chalcopyrite MgSiP₂, +2% uniaxial strain along [110] by AM05 -> cell volume per atom 21.1 Å³/atom [experiment: unstrained MgSiP2 (I-42d): volume 20.65 Å³/atom (diffraction)]
NaLi3B2F10 in C2/m, +0.5% biaxial strain in the (001) plane by GW (G0W0 from HSE06) -> calculated smallest direct gap 12.62 eV
CaSn2 in P-3m1, +3% uniaxial strain along [11-20] by optPBE-vdW -> cell volume per atom 31.2 Å³/atom
B1 MgS by GGA-PBEsol -> calculated smallest direct gap 3.696 eV